Q: What does PET-OMAD-S (machine-learned potential) give for ZnHg7Se3Te5 (space group R3m) (+0.75% equibiaxial strain in (0001))?
A: The cell volume per atom is 31.9 A^3/atom.

Q: What does HSE06 give for Cd2BeS2Se (space group P3m1)?
A: The calculated band gap is 2.52 eV.

Task: estimate the PBE result for PbMo6Se4S4 (space group P-1).
Answer: formation energy -0.61 eV per atom

In the lab, TiSrO3 (Pm-3m) shows a volume of 11.91 Å³/atom (diffraction).
Q: What does LDA give for tausonite (TiSrO3)?
A: The cell volume per atom is 11.5 A^3/atom.

Q: What does MACE-MPA-0 (machine-learned potential) give for WMoO6 (space group P4mm) (-2% biaxial strain in the (001) plane)?
A: The cell volume per atom is 14.3 A^3/atom.

Task: estimate the r2SCAN result for ThSbSe (space group P4/nmm).
Answer: compression modulus 84 GPa

Q: What does PBEsol give for Cu3Co3RuNb (space group P-4m2)?
A: The cell volume per atom is 12.0 A^3/atom.

Task: estimate the rev-vdW-DF2 result for MoWS2Se2 (space group P3m1) (+4.5% equibiaxial strain in (0001)).
Answer: ΔE vs. the undeformed cell 56.73 meV atom⁻¹ and average in-plane stress (tensile positive) 9.733 GPa

Task: estimate the r2SCAN result for Al5PAs4 (space group R3m).
Answer: formation energy -0.65 eV per atom

Task: estimate the PBE+U result for Fe2Pb3Ge4O14 (space group P321).
Answer: magnetic moment 0.00 Bohr magnetons per atom

Task: estimate the HSE06 result for HfZr3O8 (space group I-42m) (remark: doubtful: it includes the strain energy of another functional's geometry).
Answer: ΔE vs. P-4m2 order -0.315 meV atom⁻¹

Task: estimate the MACE-MPA-0 (machine-learned potential) result for Hf3V2 (space group P3m1).
Answer: cell volume per atom 19.1 A^3/atom